Calculations on B6MnSrV in #44 with r2SCAN yield a max. atomic moment of 2.23 μ_B, a volume magnetization μ_0M of 0.00 T, a magnitude of the spin polarisation P at the Fermi energy of 0.0 % and a ferromagnetic stabilization energy relative to the lowest competing magnetic order of -11 meV per magnetic atom.
Calculations on FeKO5Y2 in #71 with r2SCAN+U yield a max. atomic moment of 3.85 μ_B, a volume magnetization μ_0M of 0.00 T and a ferromagnetic stabilization energy relative to the lowest competing magnetic order of -120 meV per magnetic atom.
Calculations on Al3Cu2Mn3Ni4 in #71 with r2SCAN yield a max. atomic moment of 3.65 μ_B, a volume magnetization μ_0M of 1.04 T, a magnitude of the spin polarisation P at the Fermi energy of 18 % and a ferromagnetic stabilization energy relative to the lowest competing magnetic order of 36 meV per magnetic atom.
With r2SCAN+U, we obtain for H2Na2Ni3O10P2 in #12 a max. atomic moment of 1.69 μ_B, a volume magnetization μ_0M of 0.00 T and a ferromagnetic stabilization energy relative to the lowest competing magnetic order of -3 meV per magnetic atom.
With HSE06, we obtain for CuNi2O3 in C2/m a max. atomic moment of 1.68 μ_B and a volume magnetization μ_0M of 0.00 T.
With r2SCAN, we obtain for CaGd2N2 in #129 a max. atomic moment of 6.96 μ_B, a volume magnetization μ_0M of 1.74 T, a magnitude of the spin polarisation P at the Fermi energy of 39 % and a ferromagnetic stabilization energy relative to the lowest competing magnetic order of 12 meV per magnetic atom.
Calculations on Co2F7Rb in #141 with r2SCAN+U yield a max. atomic moment of 3.03 μ_B, a volume magnetization μ_0M of 0.00 T and a ferromagnetic stabilization energy relative to the lowest competing magnetic order of -31.4 meV per magnetic atom.
Experimentally, UGeTe (I4/mmm) has an ordered moment of 1.5 μB (for U, 4 K, neutron powder diffraction). With r2SCAN, we obtain for UGeTe in I4/mmm a max. atomic moment of 2.21 μ_B, a volume magnetization μ_0M of 0.00 T, a magnitude of the spin polarisation P at the Fermi energy of 0.0 % and a ferromagnetic stabilization energy relative to the lowest competing magnetic order of -6 meV per magnetic atom.
With r2SCAN+U, we obtain for Lu2NiHfO6 in P21/c a max. atomic moment of 1.70 μ_B, a volume magnetization μ_0M of 0.00 T and a ferromagnetic stabilization energy relative to the lowest competing magnetic order of -2.4 meV per magnetic atom.
Calculations on CaLuMg2Ni8 in #160 with r2SCAN (remark: the magnetic order is undecided) yield a max. atomic moment of 0.31 μ_B, a volume magnetization μ_0M of 0.14 T, a magnitude of the spin polarisation P at the Fermi energy of 61 % and a ferromagnetic stabilization energy relative to the lowest competing magnetic order of 2 meV per magnetic atom.
Calculations on Ag3Cs2F12Zr in #166 with r2SCAN yield a max. atomic moment of 0.58 μ_B and a volume magnetization μ_0M of 0.10 T.
With r2SCAN, we obtain for CrH4Sc in #123 a max. atomic moment of 2.51 μ_B, a volume magnetization μ_0M of 0.74 T, a magnitude of the spin polarisation P at the Fermi energy of 27 % and a ferromagnetic stabilization energy relative to the lowest competing magnetic order of 93.2 meV per magnetic atom.
Calculations on Cl7Li5Mn in #10 with r2SCAN+U+rVV10 (remark: the magnetic order is undecided) yield a max. atomic moment of 4.49 μ_B, a volume magnetization μ_0M of 0.24 T and a ferromagnetic stabilization energy relative to the lowest competing magnetic order of 0.0 meV per magnetic atom.
Calculations on LiMnO4V in #63 with r2SCAN yield a max. atomic moment of 4.07 μ_B, a volume magnetization μ_0M of 0.00 T and a ferromagnetic stabilization energy relative to the lowest competing magnetic order of -17 meV per magnetic atom.
With r2SCAN, we obtain for RbTe3UZn in #63 (remark: the magnetic order is undecided) a max. atomic moment of 2.84 μ_B, a volume magnetization μ_0M of 0.16 T and a ferromagnetic stabilization energy relative to the lowest competing magnetic order of 0.0 meV per magnetic atom.
With r2SCAN, we obtain for Co2Fe5P in #139 a max. atomic moment of 2.82 μ_B, a volume magnetization μ_0M of 2.21 T, a magnitude of the spin polarisation P at the Fermi energy of 44 % and a ferromagnetic stabilization energy relative to the lowest competing magnetic order of 135 meV per magnetic atom.
Calculations on CeGaIn6 in #225 with r2SCAN yield a max. atomic moment of 0.97 μ_B, a volume magnetization μ_0M of 0.07 T, a magnitude of the spin polarisation P at the Fermi energy of 26 % and a ferromagnetic stabilization energy relative to the lowest competing magnetic order of 9 meV per magnetic atom.
Calculations on CuFeNa2O4 in #84 with r2SCAN+U yield a max. atomic moment of 3.66 μ_B, a volume magnetization μ_0M of 0.00 T and a ferromagnetic stabilization energy relative to the lowest competing magnetic order of -33 meV per magnetic atom.
Experimentally, CrTe (P63/mmc) has an ordered moment of 2.45 μB (NiAs type, for Cr) and a saturation magnetisation of 0.31 T (NiAs type, 293 K). Calculations on NiAs-type CrTe in #194 with r2SCAN+rVV10 yield a max. atomic moment of 3.84 μ_B, a volume magnetization μ_0M of 1.00 T, a magnitude of the spin polarisation P at the Fermi energy of 100 % and a ferromagnetic stabilization energy relative to the lowest competing magnetic order of 83 meV per magnetic atom.
With r2SCAN, we obtain for 3R-Fe2Ga2S5 a max. atomic moment of 3.37 μ_B, a volume magnetization μ_0M of 0.00 T and a ferromagnetic stabilization energy relative to the lowest competing magnetic order of -155 meV per magnetic atom.
Experiment gives BFe3 (phase not stated) a saturation magnetisation of 1.6 T (298 K). Calculations on orthorhombic BFe3 in #62 with r2SCAN yield a max. atomic moment of 2.67 μ_B, a volume magnetization μ_0M of 2.10 T, a magnitude of the spin polarisation P at the Fermi energy of 22 % and a ferromagnetic stabilization energy relative to the lowest competing magnetic order of 220 meV per magnetic atom.
With r2SCAN+U+rVV10, we obtain for Cr4F24Si3 in #148 a max. atomic moment of 2.39 μ_B, a volume magnetization μ_0M of 0.21 T and a ferromagnetic stabilization energy relative to the lowest competing magnetic order of -1 meV per magnetic atom.
With r2SCAN, we obtain for O6Tc2Ti in #136 a max. atomic moment of 1.58 μ_B, a volume magnetization μ_0M of 0.00 T and a ferromagnetic stabilization energy relative to the lowest competing magnetic order of -137 meV per magnetic atom.
With PBE, we obtain for C2CoCr4Mn in #31 a max. atomic moment of 0.62 μ_B, a volume magnetization μ_0M of 0.00 T, a magnitude of the spin polarisation P at the Fermi energy of 0.0 % and a ferromagnetic stabilization energy relative to the lowest competing magnetic order of -1 meV per magnetic atom.
Calculations on Cr3KS5 in #12 with PBE yield a max. atomic moment of 2.51 μ_B, a volume magnetization μ_0M of 0.00 T and a ferromagnetic stabilization energy relative to the lowest competing magnetic order of -50 meV per magnetic atom.
Calculations on Br2Cl2K2Ni in #139 with r2SCAN+rVV10 yield a max. atomic moment of 1.51 μ_B, a volume magnetization μ_0M of 0.00 T and a ferromagnetic stabilization energy relative to the lowest competing magnetic order of -166 meV per magnetic atom.
With PBE, we obtain for CoMn2NiSb2 in #115 a max. atomic moment of 3.36 μ_B, a volume magnetization μ_0M of 0.81 T, a magnitude of the spin polarisation P at the Fermi energy of 96 % and a ferromagnetic stabilization energy relative to the lowest competing magnetic order of 98 meV per magnetic atom.
With r2SCAN+U, we obtain for CuMnF4 in Pc a max. atomic moment of 4.21 μ_B and a volume magnetization μ_0M of 0.67 T.
Calculations on AgAl3Gd in #107 with r2SCAN yield a max. atomic moment of 7.15 μ_B, a volume magnetization μ_0M of 0.00 T, a magnitude of the spin polarisation P at the Fermi energy of 0.0 % and a ferromagnetic stabilization energy relative to the lowest competing magnetic order of 0.0 meV per magnetic atom.
Calculations on Be2MnPt in #225 with r2SCAN yield a max. atomic moment of 3.49 μ_B, a volume magnetization μ_0M of 0.92 T, a magnitude of the spin polarisation P at the Fermi energy of 38 % and a ferromagnetic stabilization energy relative to the lowest competing magnetic order of 172.4 meV per magnetic atom.
Calculations on CuMnO5V in #15 with r2SCAN yield a max. atomic moment of 3.04 μ_B, a volume magnetization μ_0M of 0.00 T and a ferromagnetic stabilization energy relative to the lowest competing magnetic order of -19 meV per magnetic atom.
With PBE, we obtain for TiMn2Ge2 in I4/mmm a max. atomic moment of 2.20 μ_B, a volume magnetization μ_0M of 0.68 T, a magnitude of the spin polarisation P at the Fermi energy of 3 % and a ferromagnetic stabilization energy relative to the lowest competing magnetic order of 11 meV per magnetic atom.